## Ba2HfZrO6 [Fm-3m, cubic], ε_[110] = +3%, uniaxial
RPBE results
calculated E_gap: 3.1 eV

## BeZn3S4 [P3m1, trigonal], biaxially strained by +2% in the (11-20) plane, cell otherwise fixed
r2SCAN meta-GGA results
effective mass of electrons: 0.22 m_e

## Si7Ge3Sn4 [R3m], at 3 GPa
MACE-MPA-0 (machine-learned potential) results
volume: 24 Å³/atom

## In3GaAl2N6 [P3m1, trigonal], biaxially strained by +2.4% in the (11-20) plane, cell otherwise fixed
DFT (PBEsol) results
mean distance to the closest neighbouring atom: 2.007 Å
shortest Ga–neighbor distance in the first coordination shell: 1.957 Å
first-shell Ga bond distance (max.): 2.058 Å

## B2 CoFe [Pm-3m]
DFT (PBE) results
near-Fermi-level density of states (DOS, window half-width ≈ 0.2 eV): 0.719 states/eV per atom
spin polarization near E_F: -61.63 %
max. atomic spin moment m_s: 2.769 Bohr magnetons
energy relative to the R-3m phase: -127.9 meV/atom
experiment: ordered moment = 3 μB (B2, for Fe, ordered alloy, approximate value, polarised neutron diffraction)

## Hf5Zr2C7 [C2/m, monoclinic]
PET-OMAD-S (machine-learned potential) results
isotropic shear modulus μ (Hill approximation): 153.4 GPa
isotropic Young's modulus in the Voigt–Reuss–Hill (VRH) scheme: 374.7 GPa
polycrystalline Poisson's ratio ν (Hill average): 0.221
longitudinal sound speed in the polycrystalline material: 6.213 km/s
speed of sound (shear waves, polycrystal): 3.717 km/s
Θ_D (elastic): 529.3 K

## Cu2GaAlTe4 [I-4, tetragonal]
LAK results
remark: doubtful: it includes the strain energy of another functional's geometry
E_form: -0.4 eV/atom

## MgZnSe2 [P-4m2]
GW (G₀W₀@PBE) results
calculated direct band gap: 2.728 eV

## CuCo4Ni3 [P-4m2]
PET-OMat-S (machine-learned potential) results
bulk modulus K: 180 GPa

## hexagonal erbium disilicide, -1% (0001) biaxial strain
DFT (PBEsol) results
calculated E_gap: 0.0 eV

## MgZn4O5 [Cm], -2% biaxial strain in the (100) plane
SevenNet-l3i5 (machine-learned potential) results
strain energy: 5.614 meV/atom
mean biaxial stress (tension positive): -3.629 GPa

## W2SSe3 [C2/m, monoclinic], applied [010]–[100] shear of +1.5%
r²SCAN+D3(BJ) results
hole effective mass m_h* harmonically averaged over directions: 0.797 m_e
strain energy: 0.263 meV/atom
shearing stress (τ): 0.288 GPa

## PdCo7 [Fmmm, orthorhombic]
PET-OMat-S (machine-learned potential) results
remark: without LO-TO splitting
highest optical phonon frequency at Γ: 261 cm⁻¹

## β-ZrSi [Cmcm]
r2SCAN meta-GGA results
near-Fermi-level density of states (DOS, window half-width ≈ 0.2 eV): 0.261 states/eV per atom

## TaMnRhAl [F-43m, cubic], cell parameters taken from TaMnCoAl
DFT (PBE) results
isotropic shear modulus μ (Hill approximation): 142.6 GPa
isotropic Young's modulus in the Voigt–Reuss–Hill (VRH) scheme: 369.4 GPa
elastic constant C11: 486.3 GPa
elastic constant C12: 208.3 GPa
elastic constant C44: 145.0 GPa
polycrystalline Poisson's ratio ν (Hill average): 0.295

## In [Im-3m]
DFT (PBEsol) results
volume: 26 Å³/atom
experiment: In (I4/mmm): volume = 25.49 Å³/atom (diffraction)

## PtAu [P-6m2, hexagonal], +1.5% (0001) biaxial strain
DFT (PBEsol) results
remark: doubtful
near-Fermi-level density of states (DOS, window half-width ≈ 0.2 eV): 0.562 states/eV per atom
strain energy: 7.651 meV/atom

## Ti2SiGe3 [C2, monoclinic], ε_[001] = +1%, uniaxial
DFT (PBEsol) results
near-Fermi-level density of states (DOS, window half-width ≈ 0.2 eV): 0.373 states/eV per atom

## Ba2ZrPbO6 [I4/m, tetragonal]
DFT (PBEsol) results
volume: 15 Å³/atom

## Zn2GaAl3O8 [R-3m, rhombohedral]
WC results
remark: doubtful
hole effective mass m_h* harmonically averaged over directions: 1.357 m_e

## NiAgPt2 [R-3m, rhombohedral]
WC results
remark: doubtful
near-Fermi-level density of states (DOS, window half-width ≈ 0.2 eV): 1.128 states/eV per atom

## CaTi2S4 [C2/m, monoclinic]
GFN1-xTB (tight binding) results
remark: doubtful: it relaxed to a cell whose proportions differ from the given one's by over 8%
near-Fermi-level density of states (DOS, window half-width ≈ 0.2 eV): 2.033 states/eV per atom
energy relative to the P2/m phase: 32.04 meV/atom

## chalcopyrite CGSe
DFT-LDA results
remark: without LO-TO splitting
highest optical phonon frequency at Γ: 252 cm⁻¹
experiment: highest zone-centre phonon = 273 cm⁻¹ (chalcopyrite, single crystal, E mode, Raman)

## Ta3SbO10 [Pmm2, orthorhombic]
DFT (PBEsol) results
hole effective mass m_h* harmonically averaged over directions: 2.064 m_e